DFT results

[LAK] rhombohedral CdB₂GeO₆ (R3̄), substitutional Sb impurity at the Cd site, 1/4 substitution: computed largest energy gap near the Fermi level = 3.910 eV, computed HOMO-LUMO gap = 0.000 eV
[HSE06] Mg2Zn5STe6 (R3m), neutral Te vacancy (site 2 of 6), 42-atom cell: computed largest energy gap near the Fermi level = 2.183 eV, computed HOMO-LUMO gap = 2.183 eV
[HSE06] thortveitite (scandium disilicate), substitutional Ir impurity at the Sc site, 1/6 substitution: computed largest energy gap near the Fermi level = 4.265 eV, computed HOMO-LUMO gap = 4.265 eV
[HSE06] orthorhombic PbFe₂HfO₆ (Amm2), neutral vacancy on the O sublattice (next to 2 Fe and 1 Hf), supercell size: 30 atoms (remark: not the ground state): computed largest energy gap near the Fermi level = 2.143 eV, computed HOMO-LUMO gap = 2.143 eV, total spin moment per cell = 28 μB, maximum site-projected spin moment = 3.965 μB
[r²SCAN] orthorhombic tin dioxide (SnO₂) (Pnma), neutral vacancy on the Sn sublattice (site 2 of 2), supercell size: 48 atoms: computed largest energy gap near the Fermi level = 0.976 eV, computed HOMO-LUMO gap = 0.422 eV; vs measured: undoped SnO2 (rutile, P42/mnm): band gap 3.7 eV (0 K)
[PBEsol] orthorhombic zirconium pyrophosphate (ZrP₂O₇) (Pnnm): computed largest energy gap near the Fermi level = 4.297 eV, computed HOMO-LUMO gap = 4.297 eV
[PBEsol] orthorhombic magnesium silicon nitride, substitutional F impurity at the N site (site 2 of 2), 1/16 substitution: computed largest energy gap near the Fermi level = 2.681 eV, computed HOMO-LUMO gap = 2.681 eV; vs measured: undoped MgSiN2 (wurtzite-type superstructure, orthorhombic, Pna21): band gap 5.6 eV (powder, X-ray absorption and emission spectroscopy)
[HSE06] AgAlS2 (P3m1), Zr substituting for Ag, 1 in 9: computed largest energy gap near the Fermi level = 1.519 eV, computed HOMO-LUMO gap = 0.542 eV, total spin moment per cell = 3 μB, maximum site-projected spin moment = 1.027 μB; vs measured: undoped AgAlS2 (chalcopyrite, I-42d): band gap 3.13 eV